{"compound": "hexagonal GaVC2", "space_group": "P63mc", "method": "PW91", "remark": "doubtful: it includes the strain energy of another functional's geometry", "formation energy from the elements [eV per atom]": 0.3}
{"compound": "rhombohedral ordered Sn0.5Ge0.5Se0.5Te0.5", "space_group": "R3m", "system": "(11-20)-oriented surface, 6.3 Å film", "method": "optB88-vdW", "calculated band gap [eV]": 0.6}
{"compound": "trigonal AlIn2Ga3Sb6", "space_group": "P31m", "method": "HSE06", "remark": "doubtful: it includes the strain energy of another functional's geometry", "mixing energy relative to InGaSb2 and AlGaSb2 in the P3m1 structure [meV atom⁻¹]": -2.382}
{"compound": "trigonal ordered Ti0.5Hf0.5Se2", "space_group": "P-3m1", "system": "Al_Hf, 1 in 4", "method": "LDA", "remark": "doubtful: it includes the strain energy of another functional's geometry", "substitutional energy [eV]": 2.4}
{"compound": "rock-salt lanthanum arsenide", "system": "(110)-oriented surface, 6.6 Å film", "method": "r²SCAN", "N(E) within ~0.2 eV of EF [states/eV per atom]": 0.462}
{"compound": "hexagonal TiWBSe", "space_group": "P-6m2", "system": "neutral V_Ti, 32-atom cell", "method": "PBEsol", "N(E) within ~0.4 eV of EF [states/eV per atom]": 0.364}
{"compound": "α-quartz silica", "space_group": "P3121", "system": "H_O, 1 in 18", "method": "optB86b-vdW", "remark": "doubtful: it includes the strain energy of another functional's geometry", "substitutional energy [eV]": 6.8}
{"compound": "tetragonal TiMoN", "space_group": "I-4m2", "system": "(100)-oriented surface, 4.2 Å film", "method": "PBEsol", "N(E) within ~0.2 eV of EF [states/eV per atom]": 0.810}
{"compound": "rhombohedral ordered Sc0.5Al0.5N", "space_group": "R-3m", "system": "Se_N, 1 in 14", "method": "PBE", "substitutional energy [eV]": 3.9}
{"compound": "rhombohedral CuCdHfSnO6", "space_group": "R3", "method": "PBE", "remark": "doubtful: a missing or small moment may come from starting with too little spin, or none", "N(E) within ~0.4 eV of EF [states/eV per atom]": 0.394, "maximum local spin moment [μ_B]": 0.000}
{"compound": "rhombohedral NbSiC2", "space_group": "R3m", "system": "(11-20)-oriented surface, 8.0 Å film", "method": "LDA", "N(E) within ~0.2 eV of EF [states/eV per atom]": 0.300}
{"compound": "hexagonal ordered WS0.5Se1.5", "space_group": "P-6m2", "system": "I_Se (site 3 of 3), 1 in 18", "method": "r2SCAN+D3(BJ)", "remark": "doubtful: the moment doesn't fit the electron count, so bands are partly filled on this k-mesh", "calculated maximum bandgap in the neighbourhood of the Fermi energy [eV]": 0.225, "calculated energy separation between the highest filled and lowest empty states [eV]": 0.000}
{"compound": "3R-copper indium oxide", "system": "(11-20)-oriented surface, 6.7 Å film", "method": "r²SCAN", "ionization potential [eV]": 4.6}
{"compound": "WMoO6", "space_group": "Pmn21", "system": "sheet, 1 layer", "method": "LDA", "remark": "doubtful: it includes the strain energy of another functional's geometry", "formation energy from the elements [eV per atom]": -2.3}
{"compound": "Mg2TiGeO6", "space_group": "R3", "system": "neutral Mg-on-Ti antisite, 40-atom cell, from the pure elements", "method": "PBE", "E_f [eV]": 6.4}
{"compound": "orthorhombic ordered W0.5Mo0.5SO", "space_group": "Cmmm", "method": "r²SCAN", "N(E) within ~0.4 eV of EF [states/eV per atom]": 0.539}
{"compound": "α-cristobalite-like carbon dioxide", "system": "(100)-oriented surface, 6.1 Å film", "method": "LDA", "ionization potential [eV]": 9.7}
{"compound": "hexagonal NaMo3Se3", "space_group": "P63/m", "method": "SevenNet-0+D3(BJ) (machine-learned potential)", "formation energy from the elements [eV per atom]": -0.7}
{"compound": "GaAs (gallium arsenide)", "system": "(110)-oriented surface, 4.0 Å film", "method": "PBE", "ionization potential [eV]": 5.1, "experimental value": "ionisation energy 5.4 eV (single crystal, (110) face, cleaved surface, photoelectric yield spectra)"}
{"compound": "trigonal NbMo2CN2", "space_group": "P3m1", "method": "PBE", "atomic volume [Å^3/atom]": 11}
{"compound": "cubic MoMn2Si", "space_group": "Fm-3m", "system": "neutral V_Si, 32-atom cell", "method": "PBEsol", "remark": "doubtful", "N(E) within ~0.4 eV of EF [states/eV per atom]": 0.712}
{"compound": "orthorhombic ScAlPAs", "space_group": "Pmn21", "system": "neutral As_Al, 32-atom cell, from the pure elements", "method": "LDA", "remark": "doubtful: it includes the strain energy of another functional's geometry", "E_f [eV]": 1.4}
{"compound": "fcc hafnium", "system": "(110)-oriented surface, 14.0 Å film", "method": "optB86b-vdW", "N(E) within ~0.2 eV of EF [states/eV per atom]": 1.390}
{"compound": "Bi7Si", "space_group": "Pm-3m", "method": "revPBE", "N(E) within ~0.4 eV of EF [states/eV per atom]": 0.568}
{"compound": "monoclinic ordered Zr0.5Ti0.5Se2", "space_group": "P2/m", "system": "La_Zr, under +2.4% of biaxial strain in the (100) plane, 1 in 4", "method": "optB88-vdW", "substitutional energy [eV]": 0.6}
{"compound": "rhombohedral GaBNP", "space_group": "R3m", "system": "(11-20)-oriented surface, 6.4 Å film", "method": "PBE+D4", "CBM depth below vacuum [eV]": 4.0}
{"compound": "orthorhombic ordered Hf0.5Zr0.25Ti0.25N", "space_group": "Pmmm", "method": "MACE-MPA-0 (machine-learned potential)", "bulk modulus K [GPa]": 271}
{"compound": "layered Li2MnO3", "space_group": "C2/m", "system": "N substituting for O (site 2 of 2), 1 in 18", "method": "PBEsol", "calculated maximum bandgap in the neighbourhood of the Fermi energy [eV]": 0.774, "calculated energy separation between the highest filled and lowest empty states [eV]": 0.246, "experimental value": "undoped Li2MnO3 (C2/m): optical gap 2.03 eV (roughly, at an unstated temperature, from the optical absorption edge)"}
{"compound": "TiSnS4", "space_group": "Imma", "method": "r²SCAN", "remark": "doubtful: it includes the strain energy of another functional's geometry", "formation energy from the elements [eV per atom]": -0.9}
{"compound": "monoclinic GeSi3C", "space_group": "Cm", "system": "(010)-oriented surface, 5.3 Å film", "method": "r²SCAN", "remark": "doubtful: it includes the strain energy of another functional's geometry", "surface formation energy [J/m^2]": 1.4}
{"compound": "bismuthinite (bismuth sulfide)", "method": "PBE+D3(BJ)", "calculated min. direct gap [eV]": 1.299, "experimental value": "Bi2S3 (Pnma): smallest direct gap 1.7 eV (electrodeposited film)"}
{"compound": "trigonal Ga2NP", "space_group": "P3m1", "system": "(11-20)-oriented surface, 7.0 Å film", "method": "WC", "ionization potential [eV]": 5.3}